Simulation summary

Cs₂TiClBr₅ (space group I4mm) by r2SCAN → mass per unit volume 4.005 g/cm3, average distance from each atom to its closest neighbor 2.768 Å, a 7.593 Å, c 10.77 Å, mean Ti-site bond distance (CN = 6) 2.496 Å
Mn₂B (dimanganese boride) (space group Fddd), +3.6% shear strain between [001] and [100] by SCAN → D(E) averaged from about 0.4 eV below to about 0.4 eV above E_F 0.911 states/eV per atom
Ga₄AsBi₃ (space group P4̄3m) by LDA → softest optical mode frequency at q = 0 (negative if unstable) 36.11 cm-1
Pb₂HfO₄ (space group I4/mmm), at 15 GPa by revPBE0 → calculated electronic band gap 3.4 eV
In7Pb5 (space group Pmm2), +1.5% biaxial strain in the (001) plane by HISS (remark: doubtful) → ΔE vs. the undeformed cell 1.501 meV atom⁻¹
Ti3Cu4 (space group I4/mmm), -1.5% uniaxial strain along [110] by PBEsol → D(E) averaged from about 0.2 eV below to about 0.2 eV above E_F 0.541 states/eV per atom, spin polarization near the Fermi level 2.65 %, maximum spin magnetic moment on a single atom 0.231 Bohr magnetons, ΔE vs. the undeformed cell 2.445 meV atom⁻¹, uniaxial stress (tension positive) -3.435 GPa [experimental value: unstrained Ti3Cu4 (I4/mmm): ordered moment 0.17 μB (single crystal, for Ti, 5 K, single-crystal neutron diffraction)]
Sr₂HfZrF₁₂ (space group C222) by r2SCAN → calculated electronic band gap 7.2 eV
Sb4MnSe8 (space group R-3m), on the lattice of Ti4MnSe8 by HSE06 → maximum spin magnetic moment on a single atom 4.019 Bohr magnetons
SrMgGa4 (space group P-6m2) by r2SCAN → D(E) averaged from about 0.2 eV below to about 0.2 eV above E_F 0.242 states/eV per atom, G_VRH 28.60 GPa, E_Hill 72.36 GPa, single-crystal elastic constant C11 105.7 GPa, single-crystal elastic constant C12 40.46 GPa, single-crystal elastic constant C13 33.44 GPa
YGaH₆ (space group Fm3̄m) by r2SCAN → heat of formation 0.0 eV per atom
Pd5Al3 (space group Cmmm) by EAM (force field) (remark: doubtful: it relaxed to a cell whose proportions differ from the given one's by over 8%) → average volume per atom 15 Å3/atom
PtAuO₂ (space group P2/m) by r2SCAN → average volume per atom 14 Å3/atom
Mn3MoO6 (space group R-3) by optB88-vdW+U → orientationally averaged effective hole mass (harmonic average) 1.962 m₀, maximum spin magnetic moment on a single atom 4.578 Bohr magnetons, median photon energy hν for optical transitions 4.121 eV
Ba3Ga4Ge2 (space group C2/m), +1.5% biaxial strain in the (001) plane, other dimensions held by r2SCAN → average distance from each atom to its closest neighbor 2.870 Å, distance from barium to the closest atom in its first coordination shell 3.560 Å, maximum first-shell Ba–neighbour separation r_max 3.708 Å
1T-niobium disulfide by GFN1-xTB (tight binding) → average volume per atom 15 Å3/atom
LiTaIrAl (space group F4̄3m) by optB86b-vdW → heat of formation -0.7 eV per atom
Ti₄CoZn₃ (space group P4/mmm) by HSE12 → D(E) averaged from about 0.2 eV below to about 0.2 eV above E_F 0.372 states/eV per atom
CsAgC₂ (space group P4₂/mmc) by TASK → calculated E_g (direct) 3.337 eV
C₁₀H₁₆N₂O₂ (space group P1̄), at 0.5 GPa by HISS → calculated E_g (direct) 4.556 eV
Sn₂Ge₅Se₃Te₄ (space group Cm) by r2SCAN → distance from germanium to the closest atom in its first coordination shell 2.591 Å, maximum first-shell Ge–neighbour separation r_max 3.559 Å
Hf₁₁Mo (space group Immm) by HSE12s → D(E) averaged from about 0.4 eV below to about 0.4 eV above E_F 0.878 states/eV per atom
Pb₃Mg₃SSe₅ (space group P3m1) by TPSS (remark: doubtful: it includes the strain energy of another functional's geometry) → heat of formation -1.0 eV per atom
V3Mo4 (space group I4/mmm), +1.5% biaxial strain in the (110) plane by r2SCAN → a 3.076 Å, c 21.83 Å, mass per unit volume 8.632 g/cm3, average distance from each atom to its closest neighbor 2.643 Å, distance from vanadium to the closest atom in its first coordination shell 2.635 Å, maximum first-shell V–neighbour separation r_max 2.713 Å
Co₆PtGe₄ (space group P3m1), +3% biaxial strain in the (0001) plane, other dimensions held by r2SCAN (remark: doubtful) → ΔE vs. the undeformed cell 26.24 meV atom⁻¹, mean in-plane stress (negative in compression) 9.571 GPa